Computed values

Q: What does r2SCAN give for rhombohedral MgPb$_3$Se$_2$Te$_2$ in R3m (-1% biaxial strain in the (10-10) plane)?
A: The mean electron effective mass is 0.23 electron masses.

Task: estimate the MACE-MPA-0 (machine-learned potential) result for tetragonal ScPt$_2$Ga in P4/mmm.
Answer: shear modulus (Hill average) 44.31 GPa, Young's modulus (Hill average) 120.2 GPa, elastic constant C11 168.0 GPa, elastic constant C12 123.8 GPa, elastic constant C13 100.6 GPa and elastic constant C33 283.9 GPa

Q: What does HSE06 give for monoclinic Ti$_3$Si$_5$Ge in C2 (-2.25% uniaxial strain along [100], other dimensions held)?
A: The density of states within about 0.2 eV of the Fermi level is 0.318 states/eV per atom, the energy relative to the unstrained cell is 8.006 meV/atom and the uniaxial stress, positive in tension is -8.220 GPa.

Task: estimate the MVS result for hexagonal MoNi$_7$ in P-6m2.
Answer: density of states within about 0.2 eV of the Fermi level 1.074 states/eV per atom

Q: What does rev-vdW-DF2 give for anorpiment (As$_2$S$_3$) (at 1 GPa)?
A: The hole mass (harmonic mean over directions) is 1.131 m_e and the median energy of the optical transitions is 4.332 eV.

Q: What does EAM (force field) give for tetragonal CoAg$_2$Cu in P4/mmm?
A: The volume is 14.6 Å³ per atom.

Task: estimate the LDA result for hexagonal KCdCO$_3$F in P-6m2.
Answer: mean electron effective mass 0.40 electron masses

Q: What does r2SCAN give for VRh in Pmma?
A: The volume is 13.4 Å³ per atom.
In the lab, VRh (P4/mmm) shows a volume of 13.58 Å³/atom (diffraction).

Task: estimate the r2SCAN result for CSe2 in P42/mnm (at 3 GPa).
Answer: theoretical smallest direct gap 1.920 eV

Q: What does PET-OMat-S (machine-learned potential) give for NbRu4Ge3 in I4/mmm (remark: without LO-TO splitting)?
A: The highest zone-center phonon frequency is 266 cm⁻¹.

Task: estimate the r2SCAN result for MoRh2Pt in Pmm2 (+1.5% uniaxial strain along [010]).
Answer: volume 14.6 Å³ per atom

Task: estimate the TPSS result for orthorhombic PbAg$_2$GeO$_4$ in I222.
Answer: mean electron effective mass 0.71 electron masses

Q: What does LDA give for orthorhombic Mn$_2$PtPdNi$_4$ in Pmm2?
A: The density of states within about 0.2 eV of the Fermi level is 1.137 states/eV per atom, the spin polarisation near the Fermi level is 5.73 % and the largest spin moment on one atom is 3.442 μB.

Task: estimate the PBEsol result for tetragonal MgAl$_2$Se$_2$S$_2$ in P-4.
Answer: mean electron effective mass 0.39 electron masses

Q: What does PET-MAD-S 1.6 (machine-learned potential) give for monoclinic IrCuS$_4$ in P2/m (remark: without LO-TO splitting)?
A: The highest zone-center phonon frequency is 412 cm⁻¹.

Q: What does PBEsol give for tetragonal Co$_4$Ni$_3$ in I4/mmm?
A: The elastic constant C13 is 196.3 GPa, the elastic constant C33 is 324.5 GPa, the elastic constant C44 is 165.9 GPa, the largest spin moment on one atom is 1.667 μB, the Poisson's ratio (Hill average) is 0.294 and the longitudinal speed of sound in a polycrystal is 6.444 km/s.

Task: estimate the LDA result for tetragonal AuAlTiSe$_4$ in I-4.
Answer: mean electron effective mass 0.87 electron masses

Task: estimate the r2SCAN+rVV10 result for Nb3WSeTe7 in R3m.
Answer: formation energy -0.44 eV per atom

Task: estimate the WC result for orthorhombic TiMo$_5$ in Cmmm.
Answer: density of states within about 0.2 eV of the Fermi level 0.480 states/eV per atom

Q: What does PET-MAD-S 1.6 (machine-learned potential) give for rhombohedral Sc$_2$TlSe in R3m?
A: The shear modulus (Hill average) is 36.56 GPa, the Young's modulus (Hill average) is 93.70 GPa, the elastic constant C11 is 107.5 GPa, the elastic constant C12 is 41.14 GPa, the elastic constant C13 is 55.68 GPa and the elastic constant C33 is 130.4 GPa.

Task: estimate the r2SCAN result for Sc4RhAu2Ga in R-3m (at 6 GPa).
Answer: lattice constant a 4.657 Å, lattice constant c 22.71 Å, density 8.716 g/cm³, mean distance to the nearest neighbour 2.789 Å, shortest distance from Au to its first shell of neighbours 2.784 Å and longest distance from Au to its first shell of neighbours 3.358 Å

Q: What does HSEsol+SOC give for rhombohedral Sc$_4$CdCu$_2$Zn in R-3m (+0.75% biaxial strain in the (0001) plane)?
A: The volume is 18.6 Å³ per atom.

Q: What does PET-MAD-S 1.6 (machine-learned potential) give for orthorhombic NiSi$_2$P$_3$ in Imm2 (-3% uniaxial strain along [001])?
A: The volume is 17.1 Å³ per atom.

Q: What does PBEsol+SOC give for hexagonal Mn$_3$IrCu$_2$Al$_3$ in P-62m (at 12 GPa)?
A: The theoretical band gap is 0.00 eV.

Q: What does MS2 give for trigonal Zr$_3$NbAl$_2$C$_2$ in P3m1 (+2% biaxial strain in the (0001) plane)?
A: The density of states within about 0.2 eV of the Fermi level is 0.368 states/eV per atom.

Q: What does PET-OMAD-S (machine-learned potential) give for wurtzite ZnS in P6$_3$mc (started as wurtzite)?
A: The energy relative to the P63mc structure is 1.72 meV/atom.

Q: What does r2SCAN give for CsTaI6 in C2/m?
A: The hole mass (harmonic mean over directions) is 0.712 m_e.

Q: What does LDA give for monoclinic K$_2$CdCl$_4$ in C2/m (remark: doubtful)?
A: The hole mass (harmonic mean over directions) is 1.248 m_e.

Q: What does r2SCAN+D3(BJ) give for hexagonal Sb2Te in P-3m1 (+3% shear strain between [11-20] and [1-100])?
A: The mean distance to the nearest neighbour is 2.964 Å, the shortest distance from Te to its first shell of neighbours is 2.985 Å and the longest distance from Te to its first shell of neighbours is 3.175 Å.

Q: What does HSE06 give for monoclinic Sn$_6$S$_2$OTe$_3$ in C2/m?
A: The theoretical band gap is 0.00 eV.

Q: What does vdW-DF3-opt1 give for Hf2ZrS4Te2 in P3m1?
A: The density of states within about 0.2 eV of the Fermi level is 0.267 states/eV per atom.

Task: estimate the r2SCAN+rVV10 result for orthorhombic Pt$_{10}$SnPb in Pmmm.
Answer: theoretical band gap 0.00 eV